Ga4 Ge1 Pb4 S12 (space group P4̄2₁c) (+3.6% (001) biaxial strain) was studied in DFT-r2SCAN, where its lowest optical phonon frequency at Γ (imaginary shown as negative) equals 24.71 cm-1. Experimentally, unstrained CaMoO4 (I41/a) has a volume of 12.98 Å³/atom (diffraction). Within DFT-PBEsol, scheelite-type calcium molybdate (-2% (001) biaxial strain) is found to have an average volume per atom of 12.5 Å^3/atom. Experimentally, V2O5 (Pmmn) has a band gap of 2.3 eV. orthorhombic vanadium(V) oxide (space group Pmmn) was studied in HSE06+D3(BJ), where its computed band-gap energy equals 3.55 eV. Within MACE-MPA-0 (machine-learned potential), Cs2KHTe2O8 (space group C2/m) is found to have a lowest optical phonon frequency at Γ (imaginary shown as negative) of -326.9 cm-1. Within HISS, C₁₀H₄Br₄N₂ (space group Cc) (under 6 GPa pressure) is found to have a computed band-gap energy of 4.04 eV. RuO2 (space group P42/mnm) (+4.5% shear strain between [100] and [001]) was studied in GFN1-xTB (tight binding), where its ΔE vs. the undeformed cell equals 4.897 meV atom⁻¹ and its τ_shear equals 3.272 GPa. Al1 Bi3 Cd3 Ga2 Te3 (space group Cm) (Cm-type order, 56% pairs of dissimilar atoms) was studied in DFT-HSE06 (remark: doubtful: it includes the strain energy of another functional's geometry), where its ΔE relative to the Cm ordered structure (67% unlike pairs) equals -0.109 meV atom⁻¹. Hf1 S2 Se4 Ta2 (space group P3m1) was studied in optB88-vdW, where its computed band-gap energy equals 0.00 eV. K1 Nd1 O2 (space group R3̄m) (+1.5% (101̄0) biaxial strain) was studied in DFT-PBEsol, where its D(E) averaged from about 0.2 eV below to about 0.2 eV above EF equals 1.129 states/eV per atom, its mean carrier speed at the Fermi energy equals 0.857 10⁵ m/s, its spin polarization P close to the Fermi level equals 100 %, its max. atomic spin moment ms equals 2.843 μ_B, its ΔE vs. the undeformed cell equals 3.200 meV atom⁻¹ and its mean biaxial stress (tension positive) equals 2.198 GPa. Hf1 Ir1 Sn1 (space group F4̄3m) was studied in DFT-r2SCAN, where its formation energy per atom equals -0.82 eV/atom. Within DFT-r2SCAN, Sc3 Te4 (space group C2/m) is found to have a formation energy per atom of -1.45 eV/atom. Sc2CI2 (space group R-3m) (started as R-3m) was studied in r2SCAN+D3(BJ), where its structural energy difference relative to the P3̄m1 form equals 0.53 meV atom⁻¹. Ir3 O8 W1 (space group Immm) was studied in DFT-HSE06, where its total magnetic moment per atom equals 0.08 μ_B/atom. Within MS0, Ca5 Ga2 N4 (space group Cmce) (remark: doubtful: it includes the strain energy of another functional's geometry) is found to have a formation energy per atom of -0.79 eV/atom. Within DFT-r2SCAN, Cu3 P2 Y1 (space group P3̄m1) is found to have an average volume per atom of 14.9 Å^3/atom. Cu1 P1 S1 Si1 (space group R3m) was studied in DFT (LDA), where its average volume per atom equals 17.1 Å^3/atom. When Se (P3221) at ambient pressure is measured, the smallest direct gap is 1.95 eV (at an unstated temperature). rhombohedral Se (space group R-3) (at 1.5 GPa) was studied in DFT (LDA), where its computed smallest direct gap equals 1.265 eV. Cl1 In1 O3 Se1 (space group P2₁/m) was studied in DFT-HSE06, where its computed smallest direct gap equals 4.428 eV. Within DFT-HSE06, P1 Se1 Si1 Te1 Y4 (space group Imma) (C2/m-type order, 100% pairs of dissimilar atoms) (remark: doubtful: it includes the strain energy of another functional's geometry) is found to have a relative energy E_rel (reference: P2/m ordering) of 75.34 meV atom⁻¹. Mg3Sn3S2Te4 (space group P4mm) was studied in DFT (LDA), where its average volume per atom equals 26.1 Å^3/atom. Within PET-OMat-S (machine-learned potential), C1 Cr1 Ga1 Mo1 (space group P3̄m1) is found to have a stiffness matrix element C44 of 121.7 GPa, a νH of 0.255, a longitudinal wave velocity of the polycrystalline aggregate of 6.116 km s⁻¹, a polycrystalline shear wave velocity of 3.506 km s⁻¹ and a θD from elastic constants of 501.5 K. Cs1 Na1 O4 Os1 (space group I4̄) was studied in MACE-MPA-0 (machine-learned potential), where its average volume per atom equals 23.8 Å^3/atom. strontium tungstate (SrWO₄) (space group P2/c) (uniaxial strain ∥ [001]: +1.5%) was studied in DFT-PBEsol, where its distance from oxygen to the furthest atom in its first coordination sphere equals 1.934 Å and its average Poisson strain equals -0.596 %. Within LAK, Na2ScTiSe4 (space group P2/m) is found to have a total magnetic moment per atom of 0.12 μ_B/atom.